crystal & space group & system & method & remark & result & measured \\
\hline
Zr4Co7Si6 & Im-3m & Cu substituting for Co (6-fold site), 1 in 14 & DFT-PBE & doubtful: it includes the strain energy of another functional's geometry & energy of substitution 1.38 eV & - \\
YIn3O6 & #6 & - & DFT-PBEsol & - & formation energy -2.08 eV per atom & - \\
K2Cd2O3 & #14 & - & PBE+D3(BJ) & - & average volume per atom 18.5 Å3/atom & volume = 18.24 Å³/atom (diffraction) \\
gallium(II) selenide & - & neutral point defect Ga_Se in a sheet, gallium-rich, 36 atoms/cell & PET-OMat-S (machine-learned potential) & - & E_form 1.64 eV & - \\
anatase HfO2 & I41/amd & (001) surface, 13.2 Å film & DFT-r2SCAN & - & E_vac − E_CBM 2.15 eV & HfO2 (phase not stated): electron affinity = 2.5 eV \\
epsilon-iron monosilicide(001) slab & #198 & 8.8 Å thin film & DFT-PBEsol & doubtful & nearest-neighbor distance averaged over all atoms 2.283 angstrom; height difference between the highest and lowest nuclei in the film 7.367 angstrom; min. internuclear distance 2.260 angstrom & - \\
SnSiGe2 & #160 & point defect Ga_Sn, on 1 of 7 sublattice sites & DFT-PBEsol & - & energy of substitution -0.14 eV & - \\
Zn2SeTe & #160 & neutral point defect Te_Se, 28-atom supercell, elemental reference states & SevenNet-l3i5+D3(BJ) (machine-learned potential) & - & E_form 0.45 eV & - \\
ilmenite-type LN & #148 & - & DFT-PBE & - & average volume per atom 11.4 Å3/atom & volume = 11.26 Å³/atom (diffraction) \\
trititanium aluminide & #194 & neutral point defect V_Ti, aluminum-rich, 24 atoms/cell & DFT-PBE & doubtful: it includes the strain energy of another functional's geometry & E_form 1.77 eV & - \\
Ti2SiGe & #47 & - & PET-MAD-S 1.6 (machine-learned potential) & - & formation energy -0.51 eV per atom & - \\
Sb4S3Te3 & #8 & - & PBE+D3(BJ) & - & calculated electronic band gap 0.25 eV & - \\